DFT results

1. M'-YTaO4 [P2/c], +0.8% uniaxial strain along [100]: PBE length of lattice vector a 5.189 Å, unit-cell edge length b 5.521 Å, lattice parameter c 5.326 Å, crystallographic density D_x 7.316 g/cm^3, average nearest-neighbor distance 1.993 Å, shortest center-to-vertex distance in the O coordination polyhedron 1.888 Å [measured: YTaO4 (M' monoclinic, P2/c): density = 7.55 g/cm³ (lightly doped phosphor); YTaO4 (P2/c): a = 5.11, c = 5.292 Å (XRD, on the paper's own axes)]
2. trigonal In2GaN3 [P-3m1], +2.25% equibiaxial strain in (10-10), other strain components zero: LDA (remark: without LO-TO splitting) highest Γ-point phonon frequency 538 cm⁻¹
3. hexagonal rubidium graphite [P6/mmm]: r2SCAN D(E) averaged from about 0.2 eV below to about 0.2 eV above E_F 0.228 states/eV per atom
4. ScPb2TaO6 [Pmm2], +2% uniaxial strain along [001]: PBE first-shell Sc bond distance (max.) 2.362 Å, mean strain normal to the load axis -0.475 %